Simulation summary

WTe2 (space group Pmn21); PBE+rVV10L (remark: doubtful: it includes the strain energy of another functional's geometry); formation energy per atom -0.07 eV/atom; vs lab value: formation enthalpy -38 kJ/mol (single crystal, 298.15 K, fluorine combustion calorimetry)
beta-InSe (space group P63/mmc), sheet, 1 layer; PBE+D3(BJ); electron affinity (EA) 4.36 eV; vs lab value: InSe (layered, R3m): electron affinity 4.45 eV (few layers)
Ti3NbSi8 (space group Amm2), As(Si) defect (next to 2 Nb, 4 Si and 2 Ti), x_As = 6.25%; GGA-PBEsol; density of electronic states g(E) within roughly 0.4 eV on either side of the Fermi level 0.397 states/eV per atom
PdAu3, film with its surfaces parallel to the (111) planes, t ≈ 9 Å, outermost Au atoms replaced with Fe; vdW-DF-cx; spin polarisation of the electronic states near the Fermi level -49.11 %; maximum atom-resolved spin moment 3.092 μ_B
CV2, film with its surfaces parallel to the (10-10) planes, t ≈ 10 Å, outermost V atoms replaced with W; GGA-PBEsol; WF 4.10 eV
Zr2CN (space group P-6m2), S(N) defect, 1/8 substitution; GGA-PBE; density of electronic states g(E) within roughly 0.4 eV on either side of the Fermi level 0.260 states/eV per atom
2H-stannic sulfide, Sb(Sn) defect, 1/9 substitution; PBE+D3(BJ) (remark: doubtful); net spin magnetisation per cell 0.480 μ_B; maximum atom-resolved spin moment 0.072 μ_B
Ti2ZnSi(110) surface (space group Pmmm), thickness t = 6.8 Å; GGA-PBEsol; WF 4.01 eV
TiFeI6 (space group R3); r²SCAN+rVV10 (remark: doubtful: the gap is so narrow that the bands may be crossed or inverted); calculated band gap Eg 0.06 eV
CaCd2C3N6(010) surface (space group C2/m), thickness t = 10.7 Å; SCAN; calculated direct band gap 3.067 eV
CdI2-type stannic selenide, isolated sheet, 1L; HSE06@PBE; electron affinity (EA) 5.02 eV; vs lab value: SnSe2 (P-3m1): electron affinity 5.18 eV (n-type)
A15 Zr3Sn (space group Pm-3n), neutral Sn-on-Zr antisite, 32-atom cell, Sn-rich; r²SCAN; defect formation enthalpy ΔHf -0.79 eV
WMoN2 (space group P63/mmc); PET-MAD-S 1.6 (machine-learned potential); formation energy per atom -0.44 eV/atom
Sc2Ni2Sn (space group P4/mbm), neutral Sn-on-Ni antisite, 30-atom cell; GGA-PBEsol; density of electronic states g(E) within roughly 0.4 eV on either side of the Fermi level 0.608 states/eV per atom
Ru3PtO8 (space group Cmmm); SevenNet-l3i5 (machine-learned potential); Voigt–Reuss–Hill shear modulus 86.48 GPa; Young's modulus (Voigt–Reuss–Hill average) 231.9 GPa; Hill-averaged Poisson ratio 0.341
K4NaCl5(010) surface (space group Immm), thickness t = 6.2 Å; PET-OMAD-S (machine-learned potential); surface energy 0.12 J/m²
titanium monosilicide(010) surface (space group Cmmm), thickness t = 8.2 Å; LDA (remark: doubtful: it includes the strain energy of another functional's geometry); surface energy 1.52 J/m²
TaNb3C4 (space group C2/m); GGA-PBE; density of electronic states g(E) within roughly 0.4 eV on either side of the Fermi level 0.352 states/eV per atom
SnSi5C6 (space group P3m1), Sb(Si) defect (site 2 of 5), 1/20 substitution; WC (remark: doubtful); net spin magnetisation per cell 0.009 μ_B; maximum atom-resolved spin moment 0.002 μ_B
In2GaP3 (space group P3m1), neutral P vacancy (site 6 of 6), 36-atom cell, from the pure elements; GGA-PBEsol; defect formation enthalpy ΔHf 3.19 eV
LiSbTi2S6 (space group R3); HSE06; calculated width of the largest electronic gap close to EF 1.135 eV; calculated energy of the lowest unoccupied state relative to the highest occupied state 1.135 eV
Hf5ZrTiN7 (space group Cm), neutral Va(N) defect (site 5 of 7), 42 atoms per supercell, pure elements as reference; PET-OMat-S (machine-learned potential); defect formation enthalpy ΔHf 3.38 eV
ditantalum pentoxide (space group Cmmm); GGA-PBEsol; cell volume per atom 13.8 Å³ per atom; vs lab value: Ta2O5 (Pmmm): volume 12.73 Å³/atom (diffraction)
beta-gallium monoselenide (space group P63/mmc), Si(Ga) defect, 1/16 substitution; PBE+D3(BJ); unit cell dimension a 3.778 angstrom; unit-cell edge length c 15.87 angstrom; ⟨dNN⟩ (dopant site, 4-fold coordination) 2.392 angstrom; relative change in volume per atom -0.671 %